Simulation summary

[HSE06] Fe3Al2Si3 (iron aluminum silicide) [P-1]: computed direct gap Eg^dir = 1.16 eV; vs lab value: band gap 0.18 eV (polycrystal, Arrhenius plot of resistivity)
[HSE06] In2 Se1 Te1 [Pm]: computed direct gap Eg^dir = 1.13 eV, computed band gap including spin-orbit coupling = 1.05 eV
[HSE06] KScTe2 (potassium scandium telluride) [R-3m]: computed direct gap Eg^dir = 2.24 eV, computed band gap including spin-orbit coupling = 1.23 eV
[HSE06] CaZn2P2 [P-3m1]: computed direct gap Eg^dir = 1.88 eV, ρ = 4.01 g/cm³, decomposition energy ΔEd (compound minus competing phases) = -108 meV atom⁻¹